According to DFT (r2SCAN), Y₃S₂ [R3̄c] has a volume of 25 A^3/atom.

At the DFT (r2SCAN) level, Rb₆SiF₁₂ [R3̄] shows a volume of 21 A^3/atom.

According to DFT (r2SCAN), Mo2Pd3Pt4 [C2/m] has a volume of 15 A^3/atom.

At the r²SCAN+U level, Na2Ni(AsO4)(CO3) [P21/m] shows a volume of 13 A^3/atom.

At the DFT (r2SCAN) level, Sr₃EuHf₄O₁₂ [Pm] shows a volume of 14 A^3/atom.

According to DFT (r2SCAN), SrLa₃Au₂ [Pmc2₁] has a volume of 31 A^3/atom.

According to DFT (r2SCAN), Ca₃Au₈Si₃ [C2/m] has a volume of 19 A^3/atom.

At the DFT (r2SCAN) level, Y₄Pd₁₂Al [Im3̄m] shows a volume of 17 A^3/atom.

At the DFT (r2SCAN) level, SrCF [C2/m] shows a volume of 18 A^3/atom.

At the DFT (r2SCAN) level, Y5Ga2Sn [I4/mcm] shows a volume of 27 A^3/atom.

According to DFT (r2SCAN), Ti₄InC₂Se [P6̄m2] has a volume of 14 A^3/atom.

At the DFT (r2SCAN) level, LaGdAu2Ge2 [P3m1] shows a volume of 23 A^3/atom.

According to DFT (r2SCAN), V₂CuZn [Pmma] has a volume of 13 A^3/atom.

At the r²SCAN+rVV10 level, C₂H₁₄Cl₂CuN₁₀O₁₄ [P1̄] shows a volume of 9 A^3/atom.

At the r²SCAN+rVV10 level, AgAsSe₃F₆ [C2/m] shows a volume of 17 A^3/atom. Measurements on it find a volume of 17.28 Å³/atom (173 K, diffraction).

According to r²SCAN+U, AgScCr₂O₇ [C2] has a volume of 13 A^3/atom.

At the DFT (r2SCAN) level, Sc₂RuSi₂ [P4/mbm] shows a volume of 16 A^3/atom.

According to DFT (r2SCAN), Sc₂Cu₂In [P4/mbm] has a volume of 18 A^3/atom.

According to DFT (r2SCAN), Mg₃Pt₄In [I4/mmm] has a volume of 16 A^3/atom.

At the r²SCAN+U+rVV10 level, TlVCl3 [P63/mmc] shows a volume of 24 A^3/atom.

According to DFT (r2SCAN), Sr₂Ag₃Sn₆ [P6̄2m] has a volume of 27 A^3/atom.

According to DFT (r2SCAN), Ca₃CuON₂ [P4/mmm] has a volume of 15 A^3/atom.

At the DFT (r2SCAN) level, BaPd₂F₁₁ [I4/mcm] shows a volume of 17 A^3/atom.

According to r²SCAN+rVV10, SrCaZnSbAs [Cmc2₁] has a volume of 27 A^3/atom.